DFT results

Crystal & Space group & Case & Method & Remark & Mean atomic volume [Å³/atom] & experimental value \\
\hline
WV$_3$Ge$_8$ & Immm, No. 71 & - & r2SCAN & - & 14.6 & - \\
Ru$_2$Te & P6$_3$/mmc, No. 194 & - & HSE06 & - & 17.2 & - \\
BaPdS2 & Cmcm & -1% biaxial strain in the (001) plane & optB88-vdW & - & 25.6 & - \\
TiYF$_6$ & Fm-3m, No. 225 & (110)-plane biaxial strain: +0.5% & r2SCAN & doubtful: the run may have ended in a false, metastable or unconverged electronic or spin state & 17.9 & - \\
GaCoSm & P4/nmm, No. 129 & - & PET-OMat-S (machine-learned potential) & - & 19.8 & GaCoSm (Pnma): volume 18.65 Å³/atom (diffraction) \\
Cd6S2Se3Te & Pm & - & PBEsol & - & 27.9 & - \\
Nb$_4$O$_5$ & P4$_2$/nmc, No. 137 & (110)-plane biaxial strain: -2.4% & PBEsol & - & 11.3 & unstrained Nb4O5 (P42/nmc): volume 11.83 Å³/atom (diffraction) \\
Sn$_8$AuCu & C222, No. 21 & (010)-plane biaxial strain: +1.6% & PBEsol & - & 24.4 & - \\
Sn$_5$MnV$_2$Si & C2, No. 5 & (001)-plane biaxial strain: +1.2% & PBEsol & doubtful & 18.4 & - \\
La4PtO8 & Cmmm & at 6 GPa & r2SCAN & - & 13.9 & - \\
marcasite-type rhodium pernitride & - & +1.6% axial strain in the [010] direction & r2SCAN & - & 9.3 & - \\
IrCuLa$_2$As$_2$O$_2$ & P-4m2, No. 115 & (001)-plane biaxial strain: -3% & PBEsol & - & 17.3 & - \\
Pd$_4$Sr$_2$Si$_3$ & I-4m2, No. 119 & - & PBEsol & - & 19.5 & - \\
ScTiGeN & P-3m1 & - & HSE06 & - & 13.9 & - \\
TiCr2NbO8 & C222 & at 4.5 GPa & PBEsol & - & 11.1 & - \\
D019 Fe$_3$Ge & P6$_3$/mmc, No. 194 & parallel spins & mBEEF & - & 12.0 & Fe3Ge (P63/mmc): volume 12.21 Å³/atom (diffraction) \\
Al$_5$Cu$_6$Ta & Cmmm, No. 65 & - & r²SCAN+SOC & - & 13.4 & - \\
Cr$_2$YSi$_2$ & I4/mmm, No. 139 & - & PET-OMat-S (machine-learned potential) & - & 16.1 & - \\
Sn$_2$Ga$_3$IrScY$_2$ & Amm2, No. 38 & - & r²SCAN+D3(BJ) & - & 20.7 & - \\
CaLaSe2 & P4/mmm & -1.5% biaxial strain in the (001) plane & PET-MAD-S 1.6 (machine-learned potential) & - & 26.7 & - \\
metacinnabar (mercury sulfide) & - & - & r²SCAN-L & - & 26.7 & volume 25.05 Å³/atom (diffraction) \\
Hf$_2$MgN & R-3m, No. 166 & initial symmetry R-3m & MACE-MPA-0 (machine-learned potential) & - & 17.2 & - \\
Au$_4$Ba$_3$Sr & P3m1, No. 156 & - & r2SCAN & - & 40.3 & - \\
W$_4$Ge$_3$Si$_5$ & Cm, No. 8 & (010)-plane biaxial strain: +1.2% & PET-MAD-S 1.6 (machine-learned potential) & - & 14.3 & - \\
beta′-molybdenum trioxide & - & - & PET-MAD-S 1.6 (machine-learned potential) & - & 13.4 & volume 13.18 Å³/atom (diffraction) \\
Ni$_3$Pd$_3$FeMn & C2/m, No. 12 & - & HSE06 & doubtful: the cell isn't fully relaxed & 13.8 & - \\
V6WFe & Amm2 & -0.5% biaxial strain in the (001) plane & r2SCAN & - & 13.0 & - \\
Sr2BiNbO6 & C2/m & - & WC & - & 14.8 & - \\
Ta & Im-3m & - & PBEsol & - & 17.7 & volume 18.01 Å³/atom (diffraction) \\
SnSi$_5$C$_6$ & P-4m2, No. 115 & - & PET-MAD-S 1.6 (machine-learned potential) & - & 11.2 & - \\
Mg2AgBr5 & Cmcm & - & r2SCAN & - & 27.6 & - \\
C$_5$H$_4$N$_2$Se$_2$ & P2$_1$/m, No. 11 & (010)-plane biaxial strain: +2% & HSE06+D3(BJ) & - & 12.0 & - \\